First-principles data

Within DFT-PBEsol, Ca3ZnO4 (P4/mmm) is found to have a bulk modulus of 121 GPa.

Within SevenNet-0 (machine-learned potential), IrCu (P-6m2) is found to have a bulk modulus of 262 GPa.

Ba₂SnZrO₆ (#123) was studied in SevenNet-0 (machine-learned potential), where its bulk modulus equals 145 GPa.

Within SevenNet-l3i5 (machine-learned potential), CdMgAl₄O₈ (#216) is found to have a bulk modulus of 183 GPa.

Within r2SCAN+SOC, cubic ScF₃ is found to have a bulk modulus of 99 GPa. Experiment gives it a bulk modulus of 60 GPa (powder, high-pressure diffraction in silicone oil).

BaSb₂ (#191) was studied in DFT-PBEsol, where its bulk modulus equals 38 GPa.

Within DFT-PBEsol, CsF (P63/mmc) is found to have a bulk modulus of 20 GPa. As measured, CsF (NaCl structure, Fm-3m) has a bulk modulus of 23.5 GPa (298 K, adiabatic).

purple gold (AuAl₂) was studied in DFT-r2SCAN, where its bulk modulus equals 119 GPa.

Within PET-OMat-S (machine-learned potential), PdNi₃GeSi (#156) is found to have a bulk modulus of 170 GPa.

MoGeHf (I4mm) was studied in MACE-MPA-0 (machine-learned potential), where its bulk modulus equals 176 GPa.

CoNi₃Si₂ (#26) was studied in SevenNet-0 (machine-learned potential), where its bulk modulus equals 179 GPa.

Within DFT-PBEsol, Li₂In₂SeS₃ (#5) is found to have a bulk modulus of 38 GPa.

Hf2TaNbC4 (Imm2) was studied in PET-OMAD-S (machine-learned potential), where its bulk modulus equals 260 GPa.

Within DFT (LDA), CaLi₅ (#191) is found to have a bulk modulus of 18 GPa.

Within DFT-PBEsol, GeSi₁₁ (#25) is found to have a bulk modulus of 92 GPa.

Mg₆AuPd (#123) was studied in PET-OMat-S (machine-learned potential), where its bulk modulus equals 58 GPa.

Within PET-MAD-S 1.6 (machine-learned potential), YIn₄N₅ (#166) is found to have a bulk modulus of 179 GPa.

In₃AlSbAs₃ (#25) was studied in PET-MAD-S 1.6 (machine-learned potential), where its bulk modulus equals 54 GPa.

Within SevenNet-0+D3(BJ) (machine-learned potential), CdZnCl4 (P2/m) is found to have a bulk modulus of 21 GPa.

WMo₃S₆Se₂ (#8) was studied in PET-OMat-S+D3(BJ) (machine-learned potential), where its bulk modulus equals 56 GPa.

Ba₂SrRu₃O₉ (#123) was studied in MACE-MPA-0 (machine-learned potential), where its bulk modulus equals 162 GPa.

Na₄LiF₅ (#139) was studied in DFT-PBE, where its bulk modulus equals 47 GPa.

AgPd₆AuSn₄ (#164) was studied in DFT-PBE, where its bulk modulus equals 117 GPa.

InGaSb2 (P3m1) was studied in DFT-PBE, where its bulk modulus equals 39 GPa.